Simulation summary

Calculations on a nanosheet of 1T-TaS2 in P-3m1 (N = 4 layers) with DFT (LDA) yield a work function of 5.40 eV. In experiments on TaS2 (P-3m1), the work function is 5.2 eV.

Calculations on a (010)-oriented surface of W3Ge2Si4 in Fmm2 (slab thickness = 6.9 Å) with DFT-PBE yield a work function of 4.29 eV.

Calculations on a (10-10)-oriented surface of PdTe2 in P-3m1 (slab thickness = 10.6 Å) with WC yield a work function of 4.80 eV.

Calculations on the (11-20) surface of TiS in P-6m2 (8.2 Å film) with BLYP yield a work function of 3.50 eV.